Simulation summary

[GGA-PBE] Pt₃Fe [Pm3̄m, #221], same cell size and shape as Ni₃Fe: density of states N(E) averaged over approximately E_F ± 0.2 eV = 1.076 states/eV per atom, spin polarization ratio near the Fermi energy = -33.48 %, modulus of rigidity (Hill average) = 272.8 GPa, Young's modulus E in the Hill approximation = 735.6 GPa, elastic tensor component C11 = 1031 GPa, elastic tensor component C12 = 695.8 GPa
[PET-OMAD-S (machine-learned potential)] TaWGe₂ [R3̄m, #166] (remark: without LO-TO splitting): highest optical phonon frequency at Γ = 246 cm^-1
[GGA-PBE] In₃As₂Sb [Pm, #6] (remark: doubtful): modulus of rigidity (Hill average) = 22.13 GPa, Young's modulus E in the Hill approximation = 56.80 GPa, ν (Hill average) = 0.283, estimated Vickers hardness (empirical correlation) = 3.342 GPa, aggregate compressional wave velocity V_P = 3.696 km/s, polycrystalline shear wave velocity = 2.032 km/s
[PBE+D3(BJ)] InGa₃TeSe₃ [P3m1, #156], applied [11̄00]–[112̄0] shear of +2.4% (remark: without LO-TO splitting): highest optical phonon frequency at Γ = 289 cm^-1
[CHGNet 0.3.0 (machine-learned potential)] MnNi₂O₃ [P3̄m1, #164] (remark: without LO-TO splitting): highest optical phonon frequency at Γ = 382 cm^-1
[RPBE] ZrSi₂O₆ [C2, #5], uniaxial strain ∥ [100]: +2%, transverse dimensions constant: harmonic mean of the directional hole effective masses = 3.098 m_0, strain energy per atom = 1.796 meV/atom, longitudinal stress in uniaxial tension (+) or compression (−) = 1.790 GPa
[GGA-PBE] Cr₄GeS₈ [F4̄3m, #216], same cell size and shape as V₄GeS₈: calculated energy band gap = 0.0 eV
[WC] GaBPAs [P3m1]: density of states N(E) averaged over approximately E_F ± 0.2 eV = 0.081 states/eV per atom
[r²SCAN] Li₂IrOsO₆ [R3, #146]: density of states N(E) averaged over approximately E_F ± 0.2 eV = 0.430 states/eV per atom
[r²SCAN] Cd₈S₄Te₃Se [P3m1, #156]: calculated minimum direct band gap = 0.584 eV
[GGA-PBEsol] GeSiCSn [P3m1, #156]: density of states N(E) averaged over approximately E_F ± 0.2 eV = 0.071 states/eV per atom
[GGA-PBE] La₄C₂N₅ [C2/m, #12]: mean atomic volume = 15 Å^3/atom
[MACE-MPA-0 (machine-learned potential)] Sr₂IrO₂S₂ [Imm2, #44]: frequency of the lowest Γ-point optical mode (negative values denote imaginary frequencies) = -72.05 cm^-1
[PBE0@PBE] Mg₂Zn₂SSe₃ [P3m1, #156]: calculated energy band gap = 3.6 eV
[rev-vdW-DF2] tin telluride (SnTe) [Cmcm, #63] (remark: doubtful): density of states N(E) averaged over approximately E_F ± 0.2 eV = 0.029 states/eV per atom
[GGA-PBE] NaTiSi₂O₆ [C2/c, #15]: a = 9.932 Å, lattice constant b = 8.833 Å, cell length c = 5.311 Å, density = 3.310 g/cc, average nearest-neighbor distance = 1.746 Å, conventional-cell β = 106.2 deg; vs expt.: a = 9.692, b = 8.874, c = 5.301 Å (single crystal, single-crystal X-ray diffraction, on the paper's own axes)
[GGA-PBE] In2AsSb [P3m1], -3% uniaxial strain along [0001]: mean transverse normal strain = 0.693 %
[DFT-LDA] NbMo₅ [Cmmm, #65]: calculated energy band gap = 0.0 eV
[MACE-MPA-0 (machine-learned potential)] V₂AlO₄ [Fd3̄m, #227], applied [110]–[001] shear of +2.25%: strain energy per atom = -0.197 meV/atom, shear stress component = 0.633 GPa
[GGA-PBEsol] Cu₄ClI₃ [Cm, #8], applied [001]–[010] shear of +3.6%: harmonic mean of the directional hole effective masses = 0.518 m_0, strain energy per atom = 1.426 meV/atom, shear stress component = 0.527 GPa
[PET-MAD-S 1.6 (machine-learned potential)] Si₄Ge₃Sn [Cm, #8]: mean atomic volume = 23 Å^3/atom
[PET-OMAD-S (machine-learned potential)] WMoO₆ [Fm3̄m, #225], (001) biaxial strain, ε = +1.2%: strain energy per atom = 7.303 meV/atom, direction-averaged in-plane stress σ_ip (positive for tension) = 6.893 GPa
[PET-OMat-S (machine-learned potential)] Ta2NbC3 [P-6] (remark: without LO-TO splitting): highest optical phonon frequency at Γ = 747 cm^-1
[GGA-PBEsol] LuScTa₂O₈ [P2, #3]: a = 4.889 Å, lattice constant b = 5.678 Å, cell length c = 5.146 Å, density = 8.259 g/cc, average nearest-neighbor distance = 1.962 Å, conventional-cell β = 92.42 deg
[GGA-PBE] Zn₄S₃Se [P3m1, #156], (0001) biaxial strain, ε = -1%: harmonic mean of the directional hole effective masses = 0.396 m_0, strain energy per atom = 2.047 meV/atom, direction-averaged in-plane stress σ_ip (positive for tension) = -1.426 GPa
[GGA-PBEsol] t-hafnium oxide: structural energy difference relative to the Pca21 form = 25.08 meV/atom
[PET-OMat-S (machine-learned potential)] CrNbCN [R3m, #160]: mean atomic volume = 10 Å^3/atom
[GGA-PBEsol] MgCdZn₄O₆ [P2/m, #10], (001) biaxial strain, ε = -1.6%: conduction-band effective mass = 0.19 m_0
[TPSS] Ba₂HfPbO₆ [P4/mmm, #123] (remark: doubtful): harmonic mean of the directional hole effective masses = 1.522 m_0
[HSE06@PBE] Ge₄SSe₂Te [Pm, #6], uniaxial strain ∥ [010]: +4.5%, transverse dimensions constant: calculated minimum direct band gap = 0.946 eV
[PBEsol+D3] MgAg₆Cl₈ [Fm3̄m, #225]: conduction-band effective mass = 0.28 m_0
[GGA-PBEsol] Fe₂PCl, two-dimensional structure, uniaxial ε = +0.5% along the shortest lattice translation (remark: doubtful: the cells may differ in a second way, such as a distortion that only some of them made, so their differences needn't come from the stated change): density of states N(E) averaged over approximately E_F ± 0.2 eV = 0.709 states/eV per atom, spin polarization ratio near the Fermi energy = -4.98 %, maximum atom-resolved spin moment = 2.134 μ_B, strain energy per atom = -1.066 meV/atom, uniaxial stress (tension positive) = -1.244 N/m